formula, space group, case, functional, remark, formation energy [eV per atom], observed
tetragonal WRu2Ga, P4/mmm, -, optB88-vdW, doubtful: it includes the strain energy of another functional's geometry, -0.14, -
tetragonal Y2AuAg3, P4mm, -, r2SCAN+SOC, doubtful: it includes the strain energy of another functional's geometry, -0.50, -
tetragonal calcium molybdate, P4/nbm, -, WC, -, -2.71, "CaMoO4 (I41/a): formation enthalpy = -1546 kJ/mol (298 K, Kubaschewski's thermochemical tables)"
trigonal KPtO6I, P312, -, PBEsol, -, -0.83, -
Mn4AlGa3Ge4, I4mm, -, SOGGA, -, -0.21, -
orthorhombic Ti5WGe2Si2, Cmmm, -, PBEsol, -, -0.44, -
monoclinic SbNbO4, C2/c, -, HSE06, -, -2.11, -
Rh6CoNiAl8, I4/mmm, -, MACE-MPA-0 (machine-learned potential), -, -0.97, -
zinc blende beryllium polonide, -, -, LAK, doubtful: it includes the strain energy of another functional's geometry, -0.01, -
orthorhombic copper(II) carbodiimide, Cmcm, "sheet, 1 monolayer", r2SCAN+D3(BJ), doubtful, 0.39, -
monoclinic SnGe2SiSe4S4, P2, -, WC, doubtful: it includes the strain energy of another functional's geometry, -0.33, -
θ-Al2Cu, -, -, MACE-MPA-0 (machine-learned potential), -, -0.15, formation enthalpy = -9.75 kcal/mol (298 K)
BaSr3Ir2O9, P-3m1, -, PBEsol, -, -1.92, -
trigonal BaSrNiF6, P3m1, -, HSE06, -, -3.47, -
triclinic Ba8SiGeBr8, P-1, -, HSE06, -, -1.85, -
Ta6CrGa, Pm-3, -, AM05, doubtful: it includes the strain energy of another functional's geometry, -0.04, -
cubic Sc6SnGeN, F-43m, -, PET-MAD-S 1.6 (machine-learned potential), -, -0.89, -
rhombohedral Mg3Zr2, R-3m, -, HSE06, -, 0.03, -
monoclinic TaWMo3S10, Cm, "sheet, 1 monolayer", PET-OMat-S (machine-learned potential), doubtful: it includes the strain energy of another functional's geometry, -0.92, -
monoclinic Hf2SSe3, P2/m, -, MS-PBEl, doubtful: it includes the strain energy of another functional's geometry, -1.39, -
tetragonal CaAu2GaAl, I-4m2, -, PBEsol, -, -0.61, -
monoclinic Ca2La2Pd2CuAg, Cm, -, PET-OMat-S (machine-learned potential), -, -0.52, -
orthorhombic Cu2HgSiSe2Te2, Aem2, -, LDA, doubtful: it includes the strain energy of another functional's geometry, -0.13, -
HgZn2S2Te, Imm2, -, r2SCAN, -, -0.60, -